[r2SCAN] LaAuO2 (P63/mmc): bulk elastic modulus = 106 GPa
[r2SCAN] Al2B2Fe2Pd (No. 65): bulk elastic modulus = 200 GPa
[r2SCAN+rVV10] ordered Sn0.25Si0.75 (No. 115): bulk elastic modulus = 80 GPa
[PBEsol] InLi2Pd (No. 216): bulk elastic modulus = 68 GPa
[PBEsol] ordered In0.5Ga0.5Bi (No. 115): bulk elastic modulus = 43 GPa
[r2SCAN] Ca3Hf2O7 (No. 36): bulk elastic modulus = 150 GPa
[r2SCAN] N4Sc3Zr (No. 221): bulk elastic modulus = 229 GPa
[r2SCAN+rVV10] epsilon-Ag2O11V4: bulk elastic modulus = 92 GPa
[r2SCAN] CaNiO6Si2 clinopyroxene: bulk elastic modulus = 126 GPa; vs experimental value: bulk modulus 124 GPa (single crystal, single-crystal X-ray P-V data to 7.76 GPa)
[r2SCAN+rVV10] Ca3Se4Sn (No. 166): bulk elastic modulus = 54 GPa
[r2SCAN+rVV10] 2H-MoS2 (No. 194): bulk elastic modulus = 58 GPa; vs experimental value: bulk modulus 53.4 GPa
[r2SCAN] In3N2Y7 (No. 139): bulk elastic modulus = 78 GPa
[r2SCAN] IrSbSc (No. 62): bulk elastic modulus = 145 GPa
[r2SCAN] O12Re2Y5 (No. 12): bulk elastic modulus = 176 GPa
[PBEsol] AgBaO2 (No. 123): bulk elastic modulus = 98 GPa
[r2SCAN] Ir2Sc7Te2 (No. 44): bulk elastic modulus = 85 GPa
[r2SCAN] TcTiW (No. 63): bulk elastic modulus = 246 GPa
[r2SCAN] PSc2Sn (No. 194): bulk elastic modulus = 81 GPa
[r2SCAN] DyMgAl (P-62m): bulk elastic modulus = 61 GPa
[r2SCAN] AuCrSe2 (No. 166): bulk elastic modulus = 70 GPa
[r2SCAN] Li2N6NbTi3 (No. 12): bulk elastic modulus = 224 GPa
[r2SCAN] CdFeO4 (No. 13): bulk elastic modulus = 125 GPa
[r2SCAN] In4GeBi2Te (I-42m): bulk elastic modulus = 39 GPa
[r2SCAN+rVV10] Ba2CuGeSi2 (No. 25): bulk elastic modulus = 59 GPa
[r2SCAN] P4S3Y8 (No. 12): bulk elastic modulus = 86 GPa
[r2SCAN] ScNbNi2Ge2 (R3m): bulk elastic modulus = 148 GPa
[r2SCAN] LaO6PdSb (No. 149): bulk elastic modulus = 147 GPa
[r2SCAN] θ-Al2O3: bulk elastic modulus = 205 GPa; vs experimental value: Al2O3 (phase not stated): bulk modulus 251.2 GPa (adiabatic)
[r2SCAN] BeCa2N2 (No. 139): bulk elastic modulus = 93 GPa
[r2SCAN] Ag2As2K (No. 139): bulk elastic modulus = 56 GPa
[r2SCAN] KPd6Se2 (No. 123): bulk elastic modulus = 61 GPa
[r2SCAN] Ho3GeSe2 (Immm): bulk elastic modulus = 80 GPa